DFT results

Task: estimate the r²SCAN, of the electrons alone, at long wavelengths result for K5BiMoO4 (space group P21).
Answer: refractive index 2.204 and birefringence 0.206

Q: What does DFT (r2SCAN) give for LiAlF4 (space group I-4m2)?
A: The density is 2.77 g/cm³, the energy above competing phases is 23 meV/atom and the cohesive energy is 5.08 eV/atom.

Q: What does HSE06+D3 give for hexagonal CaH₂ (space group P6₃/mmc)?
A: The volume is 12.2 Å³ per atom.
Experimentally, CaH2 (Pnma) has a volume of 11.98 Å³/atom (diffraction).

Task: estimate the DFT (r2SCAN) result for CsLiCdS2 (space group P3m1) (remark: without LO-TO splitting).
Answer: highest zone-center phonon 322 cm⁻¹

Task: estimate the a calculation of effective masses (r²SCAN on HSE06's structure, without spin-orbit coupling) result for InTe (space group R3m).
Answer: mean hole mass 0.471 mₑ, density-of-states mass of the electrons 0.148 mₑ, electron mass in the lightest direction 0.14 mₑ, electron mass in the heaviest direction 0.192 mₑ, electrons' distance to the next band at their edge 1.12 eV and density-of-states mass of the holes 0.926 mₑ
When InTe (tetragonal, I4/mcm) is measured, the hole mass is 0.26 m_e and the electron mass is 0.09 m_e.

Q: What does r²SCAN+rVV10 give for orthorhombic In₄PdCa (space group Cmcm) (spin-paired calculation)?
A: The volume is 23.2 Å³ per atom.

Task: estimate the an independent-particle absorption spectrum (r²SCAN, shifted to HSE06's gap) result for rhombohedral AlLuF₆ (space group R3̄) (gap: HSE06, wavelength: 589, thickness: 500).
Answer: calculated height of the onset of absorption above the band gap 0.12 eV, refractive index at 589 nm 1.40 and birefringence at 589 nm 0.000

Q: What does r²SCAN+rVV10 give for tetragonal Cd₅Sb₂Br₄ (space group I4̄)?
A: The volume is 32.3 Å³ per atom.

Q: What does hybrid DFT (HSE06) give for hexagonal Rb₃SeS₂ (space group P6̄2m)?
A: The calculated least direct gap is 2.35 eV.

Q: What does DFT (r2SCAN) give for trigonal KP₂N₃F₂ (space group P321)?
A: The magnetic moment is 0.00 μB per atom.

Q: What does r²SCAN, from the optical spectrum give for rhombohedral Zr₄CN₃ (space group R3̄m)?
A: The plasma energy of the free electrons is 6.98 eV.

Q: What does DFT (r2SCAN) give for tetragonal MgLa₃Sb₂ (space group P4̄m2)?
A: The largest atomic moment is 0.28 μB, the magnetisation is 0.10 T and the size of the spin polarisation at Fermi level is 22 %.